DFT results

formula  space group  system  method  remark  result  experiment
AlIn2Ga3N6  C2/m  -  GFN1-xTB (tight binding)  -  highest zone-center phonon frequency of the computed cell 397.5 1/cm  -
(100) ordered Cd0.5Hg0.5S surface  Pca21, No. 29  7.2 Å thick  r2SCAN meta-GGA  -  electron affinity 4.38 eV  -
(100) AlBP2 surface  C2/m, No. 12  17.7 Å thick  r2SCAN meta-GGA  -  calculated bandgap energy 0.00 eV  -
(10-10) wurtzite AlP surface  -  16.8 Å thick  DFT (PBEsol)  -  calculated lowest direct band-gap energy E_dir 1.821 eV  bulk AlP (zincblende, F-43m): smallest direct gap 3.62 eV (298 K)
ordered Ga0.4Al0.6As  P1, No. 1  V(Al)⁰ (site 3 of 3), 30-atom host supercell, chemical potentials taken from the elemental phases  DFT (PBEsol)  -  E_f 3.72 eV  -
LaLuTe6  Amm2, No. 38  sheet, thickness 1 layer  PBE+D3(BJ)  doubtful  vacuum work function 4.80 eV  -
(100) AlCuAg surface  Imm2, No. 44  6.0 Å thick  r2SCAN meta-GGA  -  calculated bandgap energy 0.00 eV  -
(010) NiCoGeSi surface  Pmn21, No. 31  5.3 Å thick  DFT (PBE)  -  mean nearest-neighbour distance 2.349 Å; vertical distance between the film's topmost and bottommost nuclei 4.646 Å; minimum nearest-neighbour distance 2.311 Å  -
In4AsN3  P-43m, No. 215  -  revPBE  -  calculated HOMO-LUMO energy gap ΔE_HL 0.000 eV  -
In2O3  C2/m  (100) surface, 17.4 Å film  r2SCAN meta-GGA  -  calculated lowest direct band-gap energy E_dir 1.280 eV  bulk In2O3 (Ia-3): band gap 2.6 eV
SnMoS4  P-6m2, No. 187  Bi(Sn), site fraction 1/4  DFT-LDA  -  substitution energy E_sub 1.40 eV  -
ordered Mg0.5Zn0.5O  P-4m2, No. 115  V(Zn)⁰, simulation box of 32 atoms  r²SCAN+D4  -  M_tot per cell 2 μB; largest on-site spin moment 0.289 μB  -
NiCo2Si6  Immm, No. 71  -  MACE-MPA-0 (machine-learned potential)  -  volume per atom 13.1 Å³ per atom  -
(010) BiInAg surface  Imm2, No. 44  4.2 Å thick  DFT (PBEsol)  -  vacuum work function 4.39 eV  -
Si2COS  Cc  neutral O vacancy, 30-atom cell, from the pure elements  DFT-LDA  doubtful: it includes the strain energy of another functional's geometry  E_f 5.43 eV  -
ordered SnS1.75Te0.25  R3m, No. 160  Bi(Sn) (next to 6 S), site fraction 1/8  MACE-MPA-0 (machine-learned potential)  -  substitution energy E_sub 0.56 eV  -
PbGe  P3m1, No. 156  -  optB88-vdW  -  electronic DOS in a window of about ±0.4 eV centered on the Fermi energy 0.410 states/eV per atom  -
MoSeTe  R3m  sheet, 3 layers  optB86b-vdW  doubtful  VBM depth below vacuum 5.63 eV  -
Ge3C2S2  P3  Sb substituting for S (3-fold site), 1 in 8  optB88-vdW  -  electronic DOS in a window of about ±0.4 eV centered on the Fermi energy 0.138 states/eV per atom  -
(100) GaHf2Si surface  Pmn21, No. 31  7.4 Å thick  r2SCAN meta-GGA  -  vacuum work function 4.07 eV  -
(110) NiPtFe2 surface  Pmmm, No. 47  4.2 Å thick  DFT (PBEsol)  -  magnetic moment per atom 1.69 μB per atom  -
Ga2InAsSb2  I-4m2, No. 119  Cd(In), site fraction 1/5  HSE06 hybrid DFT  doubtful: the step to a band edge, which was taken from another method's bands, may not hold here  calculated HOMO-LUMO energy gap ΔE_HL 0.000 eV  -
CuAuNa6O4  Cmmm, No. 65  -  HSEsol  -  calculated bandgap energy 2.96 eV  -
YAlO3  R-3c  Ba substituting for Y, 25% Ba  DFT (PBE)  -  lattice parameter a 5.369 Å; unit cell dimension c 13.04 Å; average of the 3 shortest interatomic distances from the doping site 2.572 Å; volume change per atom 4.727 %  -
SnSiGe2  P63mc  (10-10) surface, 7.1 Å film, hydrogen-capped  BLYP  -  electron affinity 3.40 eV  -
Bi2Sb2SeTeS4  -  sheet  DFT (PBE)  -  highest zone-center phonon frequency of the computed cell 255.2 1/cm; ΔE_mix vs. isostructural 2D Bi2Sb2SeTe5 and 2D Bi2Sb2SeS5 -6.650 meV/atom  -
(110) NiCoSi4 surface  I41/amd, No. 141  7.5 Å thick  r2SCAN meta-GGA  -  vacuum work function 5.10 eV  -
PtGe2  Pnnm, No. 58  -  optB88-vdW  -  volume per atom 19.0 Å³ per atom  volume 17.39 Å³/atom (diffraction)
(010) Bi2Li surface  Cmcm, No. 63  7.6 Å thick  DFT (PBEsol)  -  vacuum work function 4.10 eV  -
(010) Cu3In2ScO6 surface  C2/m, No. 12  4.9 Å thick  DFT (PBEsol)  -  VBM depth below vacuum 4.64 eV  -
Sr2H3I  P-3m1  Te substituting for I, 1 in 4  MACE-MPA-0 (machine-learned potential)  -  substitution energy E_sub 0.57 eV  -
(100) CaN2 surface  I4/mmm, No. 139  5.4 Å thick  DFT (PBE)  -  mean nearest-neighbour distance 1.629 Å; vertical distance between the film's topmost and bottommost nuclei 3.869 Å; minimum nearest-neighbour distance 1.194 Å  -